| Crystal | Space group | Case | Method | Theoretical band gap [eV] | experiment |
|---|---|---|---|---|---|
| Ge<sub>2</sub>N<sub>2</sub>O | Cmc2<sub>1</sub>, no. 36 | - | GW (G0W0@PBE) | 4.43 | - |
| MoReS<sub>4</sub> | - | freestanding sheet, +2% biaxial strain in its plane | optB88-vdW | 0.00 | - |
| Zn6S2Se3Te | Cm | -2.4% uniaxial strain along [010] | LDA | 0.77 | - |
| paraelectric lithium metaniobate | R-3c, no. 167 | +1% biaxial strain in the (0001) plane | HSE06@PBE | 4.41 | unstrained LiNbO3 (R3c): optical gap 3.85 eV (single crystal, congruent composition, absorption edge at 322 nm) |
| Cs2PdI6 | I4/mmm | +0.5% biaxial strain in the (001) plane | HSE06@PBE | 0.88 | - |
| dicesium telluride | Fdd2, no. 43 | - | HSE06@PBE | 2.67 | Cs2Te (Pnma): band gap 3.3 eV |
| orthorhombic lanthanum orthotantalate | - | +4.5% shear strain between [100] and [010] | PBEsol | 3.31 | - |
| chromium thiobromide | Pmmn, no. 59 | - | PBE+D2 | 0.26 | optical gap 1.34 eV (295 K, exciton resonance from polarised reflectance) |